Calculated properties

Within HSE06+D3(BJ), AgAuS (Ima2) is found to have an absorption edge at α = 10 μm⁻¹ of 2.095 eV, a R at 589 nm of 31.04 %, a refractive index n (λ = 589 nm) of 3.442, an optical constant k at λ = 589 nm of 0.482, a refractive index n (λ = 193 nm) of 1.727 and an optical constant k at λ = 193 nm of 1.687. GeCl3 (R-3) (under 4 GPa) was studied in mBEEF, where its absorption edge at α = 10 μm⁻¹ equals 4.219 eV, its R at 589 nm equals 10.16 %, its refractive index n (λ = 589 nm) equals 1.936, its optical constant k at λ = 589 nm equals 0.000, its refractive index n (λ = 193 nm) equals 2.212 and its optical constant k at λ = 193 nm equals 0.977. Within r2SCAN, LaCuSe2 (P6_3/mmc) is found to have an absorption edge at α = 10 μm⁻¹ of 2.692 eV, a R at 589 nm of 20.62 %, a refractive index n (λ = 589 nm) of 2.664, an optical constant k at λ = 589 nm of 0.000, a refractive index n (λ = 193 nm) of 1.513 and an optical constant k at λ = 193 nm of 1.774. Experimentally, unstrained Ge3N4 (Fd-3m) has a refractive index of 2.4 (Brillouin scattering combined with laser ultrasonics). Within r2SCAN, gamma-Ge3N4 (Fd-3m) (-1.6% biaxial strain in the (110) plane) is found to have an absorption edge at α = 10 μm⁻¹ of 4.484 eV, a R at 589 nm of 18.79 %, a refractive index n (λ = 589 nm) of 2.530, an optical constant k at λ = 589 nm of 0.000, a refractive index n (λ = 193 nm) of 3.124 and an optical constant k at λ = 193 nm of 0.874. Within SOGGA11-X, Bi2AlS4I (C2/m) is found to have an absorption edge at α = 10 μm⁻¹ of 4.485 eV, a R at 589 nm of 20.78 %, a refractive index n (λ = 589 nm) of 2.676, an optical constant k at λ = 589 nm of 0.000, a refractive index n (λ = 193 nm) of 2.622 and an optical constant k at λ = 193 nm of 2.700. AgAlGeS4 (I-4) (ε_[001] = +2%, uniaxial) was studied in SCAN0, where its absorption edge at α = 10 μm⁻¹ equals 4.390 eV, its R at 589 nm equals 16.79 %, its refractive index n (λ = 589 nm) equals 2.389, its optical constant k at λ = 589 nm equals 0.000, its refractive index n (λ = 193 nm) equals 2.900 and its optical constant k at λ = 193 nm equals 1.165. YbFCl (P4/nmm) (under 12 GPa) was studied in r2SCAN, where its absorption edge at α = 10 μm⁻¹ equals 8.309 eV, its R at 589 nm equals 8.922 %, its refractive index n (λ = 589 nm) equals 1.852, its optical constant k at λ = 589 nm equals 0.000, its refractive index n (λ = 193 nm) equals 2.108 and its optical constant k at λ = 193 nm equals 0.002. Within SG4, MgCd2Zn2O5 (F222) is found to have an absorption edge at α = 10 μm⁻¹ of 2.107 eV, a R at 589 nm of 14.42 %, a refractive index n (λ = 589 nm) of 2.091, an optical constant k at λ = 589 nm of 0.468, a refractive index n (λ = 193 nm) of 2.016 and an optical constant k at λ = 193 nm of 0.611. InSeBr (P3m1) was studied in rev-vdW-DF2, where its absorption edge at α = 10 μm⁻¹ equals 2.272 eV, its R at 589 nm equals 29.03 %, its refractive index n (λ = 589 nm) equals 3.321, its optical constant k at λ = 589 nm equals 0.211, its refractive index n (λ = 193 nm) equals 1.598 and its optical constant k at λ = 193 nm equals 1.478. Within mBEEF, Ba2CaB6O12 (R-3) is found to have an absorption edge at α = 10 μm⁻¹ of 7.447 eV, a R at 589 nm of 5.954 %, a refractive index n (λ = 589 nm) of 1.645, an optical constant k at λ = 589 nm of 0.000, a refractive index n (λ = 193 nm) of 1.928 and an optical constant k at λ = 193 nm of 0.021. In4GaP3As2 (Imm2) was studied in r2SCAN, where its absorption edge at α = 10 μm⁻¹ equals 2.127 eV, its R at 589 nm equals 34.84 %, its refractive index n (λ = 589 nm) equals 3.825, its optical constant k at λ = 589 nm equals 0.447, its refractive index n (λ = 193 nm) equals 1.345 and its optical constant k at λ = 193 nm equals 2.552. ZnSnO3 (P4/mbm) was studied in r2SCAN, where its absorption edge at α = 10 μm⁻¹ equals 3.308 eV, its R at 589 nm equals 14.50 %, its refractive index n (λ = 589 nm) equals 2.222, its refractive index n (λ = 193 nm) equals 2.152 and its optical constant k at λ = 193 nm equals 0.597. Within r2SCAN+rVV10, CdGeMg2O4 (Pmm2) is found to have an absorption edge at α = 10 μm⁻¹ of 1.791 eV, a R at 589 nm of 23.28 %, a refractive index n (λ = 589 nm) of 2.619, an optical constant k at λ = 589 nm of 0.746, a refractive index n (λ = 193 nm) of 2.032 and an optical constant k at λ = 193 nm of 0.883. Ba2Sc2O5 (Pbam) (under 2 GPa) was studied in RS-DDH, where its absorption edge at α = 10 μm⁻¹ equals 6.090 eV, its R at 589 nm equals 10.51 %, its refractive index n (λ = 589 nm) equals 1.959, its optical constant k at λ = 589 nm equals 0.000, its refractive index n (λ = 193 nm) equals 2.531 and its optical constant k at λ = 193 nm equals 0.202. Within HSE06, Al6NP4As (P3m1) (at 4 GPa) is found to have an absorption edge at α = 10 μm⁻¹ of 4.253 eV, a R at 589 nm of 22.50 %, a refractive index n (λ = 589 nm) of 2.804, an optical constant k at λ = 589 nm of 0.043, a refractive index n (λ = 193 nm) of 2.457 and an optical constant k at λ = 193 nm of 3.105. Within evGW0@r2SCAN, Sr3ZnO4 (Amm2) (on the lattice of Ba3ZnO4) is found to have an absorption edge at α = 10 μm⁻¹ of 4.030 eV, a R at 589 nm of 8.341 %, a refractive index n (λ = 589 nm) of 1.812, an optical constant k at λ = 589 nm of 0.000, a refractive index n (λ = 193 nm) of 2.114 and an optical constant k at λ = 193 nm of 0.518.